crystal  space group  system  measured  method  volume per atom [Å3/atom]
Pd6Cd2H  Fm-3m, no. 225  -  -  DFT (r2SCAN)  14
chalcopyrite AgGaS2  I-42d  -  volume = 21.15 Å³/atom (diffraction)  DFT (r2SCAN)  22
CuGa3P2Se2  P-4m2, no. 115  -  -  DFT (r2SCAN)  21
Y2Be2GeO7  P-421m, no. 113  -  volume = 10.94 Å³/atom (diffraction)  DFT (r2SCAN)  11
Be2Si2As3P  C2, no. 5  -  -  r2SCAN+rVV10  18
Hf2Mn3Si  P63/mmc  -  -  DFT (r2SCAN)  15
Sc2SeS2  Fdd2, no. 43  spin polarization neglected  -  r2SCAN+rVV10  22
Sc3S2  R-3m  -  -  r2SCAN+rVV10  19
CdZnTe2  I-42d  -  -  r2SCANh  32
Sm4Ag3Zn  P4/mmm, no. 123  -  -  DFT (r2SCAN)  25
Ca3Sn  Pm-3m, no. 221  -  -  DFT (r2SCAN)  31
PaSc2Fe  Cmcm, no. 63  -  -  DFT (r2SCAN)  21
La2CuGa  Amm2, no. 38  -  -  DFT (r2SCAN)  26
Li2B3O4F3  P212121, no. 19  -  -  r2SCAN+rVV10  11
cobalt blue (CoAl2O4)  -  -  -  DFT (r2SCAN)  9
cadmium selenide (CdSe)  P63mc, no. 186  -  -  hybrid DFT (HSE06)  29